BiVO4 (Pbcn), neutral Bi-on-V antisite, 48-atom cell
functional: HSE06
calculated widest gap near the Fermi level: 3.043 eV
calculated gap between filled and empty levels: 3.043 eV

CdCl2 (cadmium(II) chloride) (R-3m), 2D slab, thickness of 3 layers
functional: LDA
ionization energy: 8.23 eV

SnNb2S6 (C2/m)
functional: PBE+D3(BJ)
formation energy: -0.86 eV/atom

Ga2Al2PNSb2 (P2)
functional: optB86b-vdW
density of states within about 0.4 eV of the Fermi level: 0.243 states/eV per atom

AlCo (11-20) surface (P-6m2), 5.4 Å thick film
functional: PBE
work function: 3.90 eV

anti-CdI2-type tantalum hemicarbide (10-10) surface, 10.7 Å thick film
functional: PBEsol
density of states within about 0.2 eV of the Fermi level: 0.687 states/eV per atom

AlH3 (alane) (Pnnm), neutral aluminum vacancy (VAl) (site 1 of 2), supercell size: 48 atoms
functional: PBEsol
net spin moment of the cell: 0.999 μB
largest spin moment on one atom: 0.157 μB

WMoGeSi3 (Amm2)
functional: PET-OMat-S (machine-learned potential)
lowest optical phonon at the zone centre (negative if imaginary): 151.7 cm⁻¹

CsGaS2-mC16
functional: PBE
volume: 33.1 Å³/atom
experiment: volume 30.83 Å³/atom (diffraction)

rutile titania (100) surface, 4.6 Å thick film
functional: PBE
remark: doubtful: it includes the strain energy of another functional's geometry
surface energy: 0.56 J/m2
experiment: TiO2 (rutile, P42/mnm): mean surface energy 2.2 J/m² (surface enthalpy)

Ta2Nb2C3 (11-20) surface (R3m), 6.2 Å thick film
functional: PBEsol
mean distance to the nearest neighbour: 2.075 Å
distance between the film's outermost nuclei: 4.636 Å
shortest distance between two atoms: 1.997 Å

AuAl (010) surface (P2_1/m), 5.2 Å thick film
functional: PBEsol
remark: doubtful: it includes the strain energy of another functional's geometry
surface energy: 1.15 J/m2

M-YTaO4 (C2/c)
functional: r2SCAN
density: 7.535 g/cm³
mean distance to the nearest neighbour: 1.960 Å
lattice constant a: 6.990 Å
lattice constant b: 10.97 Å
lattice constant c: 5.060 Å
β of the conventional cell: 130.6 °
experiment: b = 10.922 Å (powder X-ray diffraction, on the paper's own axes); YTaO4 (phase not stated): density 7.5 g/cm³ (Nb-activated phosphor)

ordered W0.75Mo0.25Te2 (Pm)
functional: LDA
density of states within about 0.4 eV of the Fermi level: 0.321 states/eV per atom

Al3GaAs3Sb (Pm)
functional: PBEsol
remark: doubtful
hole mass (harmonic mean over directions): 0.337 m_e

Ti4PtNi3Si4 (Pm), neutral silicon vacancy (VSi) (site 1 of 4), 24-atom supercell, referenced to the pure elements
functional: PBEsol
formation energy: 4.07 eV